Computed values

Within PBEsol, ordered Sn0.125Si0.875 (space group P-4m2) (on the lattice of GeSi7) is found to have an elastic constant C13 of 78.24 GPa, an elastic constant C33 of 145.7 GPa and an elastic constant C44 of 58.59 GPa.

Within MACE-MPA-0 (machine-learned potential), Pt8In2Te (space group P4/mmm) (-3% biaxial strain in the (001) plane) is found to have a volume of 17.2 Å³ per atom.

ordered K0.5Li0.5TaO3 (space group C2) (-1% biaxial strain in the (010) plane) was studied in PBE0@PBE, where its calculated smallest direct gap equals 7.004 eV.

Within SCAN, SnSiGe2 (space group R3m) is found to have a density of states within about 0.2 eV of the Fermi level of 0.030 states/eV per atom.

Li5TaO5 (space group C2/m) (-0.8% uniaxial strain along [100]) was studied in PET-MAD-S 1.6 (machine-learned potential), where its volume equals 9.6 Å³ per atom.

Within mBJ, ScInGa2O6 (space group P3m1) is found to have a mean electron effective mass of 0.36 electron masses.

CdPdO2 (space group P4/mmm) was studied in PBEsol, where its bulk modulus equals 150 GPa.

Within PBEsol, SiC3 (space group Imm2) (+2% uniaxial strain along [100]) is found to have a hole mass (harmonic mean over directions) of 0.530 m_e, an energy relative to the unstrained cell of 5.994 meV/atom and a uniaxial stress, positive in tension of 11.85 GPa.

RbZnMnF6 (space group Imma) was studied in PBE+U, where its volume equals 16.2 Å³ per atom.

Within PBEsol, Mg6ZnO7 (space group R-3m) (-0.75% biaxial strain in the (10-10) plane) is found to have a lattice constant a of 2.988 Å, a lattice constant c of 50.72 Å, a density of 4.129 g/cm³, a mean distance to the nearest neighbour of 2.093 Å, a shortest distance from Mg to its first shell of neighbours of 2.080 Å and a longest distance from Mg to its first shell of neighbours of 2.112 Å.

Within PBEsol, Zn3MoN4 (space group P2_1) is found to have a calculated band gap of 0.39 eV.

Within HSE06, Pb3Hg3S3TeSe2 (space group P31m) is found to have a calculated band gap of 0.95 eV.

rutile molybdenum dioxide (space group P4_2/mnm) was studied in PBE, where its net magnetic moment equals 0.66 μB per atom.

CdFeCr2O6 (space group Pmc2_1) was studied in PBE+U, where its net magnetic moment equals 0.00 μB per atom.

Ag3SeS2 (space group P4/mmm) was studied in MACE-MPA-0 (machine-learned potential), where its volume equals 18.5 Å³ per atom.

Sc3Y2N5 (space group I4/mmm) was studied in PET-OMAD-S (machine-learned potential), where its volume equals 12.5 Å³ per atom.

TiSnSi2O8 (space group Pm) was studied in PBEsol, where its calculated band gap equals 1.59 eV.

Cs3Ni2ZnF9 (space group P63/mmc) was studied in r2SCAN, where its largest spin moment on one atom equals 1.760 μB.

MgZnO2 (space group Pmc21) (+0.8% uniaxial strain along [100]) was studied in PBEsol (remark: without LO-TO splitting), where its highest zone-center phonon frequency equals 549 cm⁻¹.

ordered In0.75Ga0.25Te0.5Se0.5 (space group P3m1) was studied in PBE+D3(BJ) (remark: without LO-TO splitting), where its highest zone-center phonon frequency equals 238 cm⁻¹.

Pd3Cd3Sb2 (space group Pm) (+3% biaxial strain in the (010) plane) was studied in PBE, where its density of states at the Fermi level equals 0.424 states/eV per atom.

Within r2SCAN+D3(BJ), Cu2In3 (space group C2/m) (at 7.5 GPa) is found to have a volume of 17.4 Å³ per atom.

In2AlP2As (space group I-4m2) was studied in r2SCAN, where its lowest optical phonon at the zone centre (negative if imaginary) equals 57.83 cm⁻¹.

Within PBE, Ru3Co2Ga5 (space group R-3m) (+3% biaxial strain in the (0001) plane) is found to have a lattice constant a of 4.325 Å, a lattice constant c of 25.35 Å, a density of 9.338 g/cm³, a mean distance to the nearest neighbour of 2.486 Å, a shortest distance from Co to its first shell of neighbours of 2.445 Å and a longest distance from Co to its first shell of neighbours of 3.001 Å.

Within PBE0@PBE, an atomically thin sheet of indium monoselenide (InSe) (+2.4% uniaxial strain in its plane, at right angles to a shortest lattice vector) is found to have an electron affinity of 4.13 eV.

Within PBE, Cs2CuF6 (space group Fm-3m) (-2% uniaxial strain along [111]) is found to have a volume of 20.9 Å³ per atom. As measured, unstrained Cs2CuF6 (Fm-3m) has a volume of 19.41 Å³/atom (diffraction).

PbSiGe2 (space group P-4m2) was studied in PBE (remark: doubtful: differences from other cells or methods may come from unequal k-meshes, smearings or other settings), where its bulk modulus equals 50 GPa.

ZrSnS3Te (space group P3m1) (-0.5% biaxial strain in the (0001) plane) was studied in PBE+D3(BJ), where its lattice constant a equals 3.701 Å, its lattice constant c equals 24.23 Å, its density equals 5.011 g/cm³, its mean distance to the nearest neighbour equals 2.631 Å, its shortest distance from Te to its first shell of neighbours equals 2.910 Å and its longest distance from Te to its first shell of neighbours equals 2.925 Å.

ScGaAl6N8 (space group C2/m) (+1.5% biaxial strain in the (100) plane) was studied in PBEsol, where its lattice constant a equals 9.160 Å, its lattice constant b equals 4.240 Å, its lattice constant c equals 8.353 Å, its density equals 4.469 g/cm³, its mean distance to the nearest neighbour equals 2.008 Å and its shortest distance from Ga to its first shell of neighbours equals 2.024 Å.

Within PBEsol, Ni5Ga3 (space group Cmmm) (+2% uniaxial strain along [001], other dimensions held) is found to have a density of states within about 0.2 eV of the Fermi level of 0.495 states/eV per atom, an energy relative to the unstrained cell of 3.514 meV/atom and a uniaxial stress, positive in tension of 5.220 GPa.

Within PBE, ordered Hf0.5Zr0.5GeO4 (space group I-4) (+2% biaxial strain in the (001) plane) is found to have a strain normal to the (001) plane of -1.621 %.

Within PBE+D3, B2NP (space group Cm) is found to have a shear modulus (Hill average) of 109.8 GPa, a Young's modulus (Hill average) of 275.4 GPa, a Poisson's ratio (Hill average) of 0.254, a longitudinal speed of sound in a polycrystal of 10.86 km/s, a transverse speed of sound in a polycrystal of 6.239 km/s and an elastic Debye temperature of 964.1 K.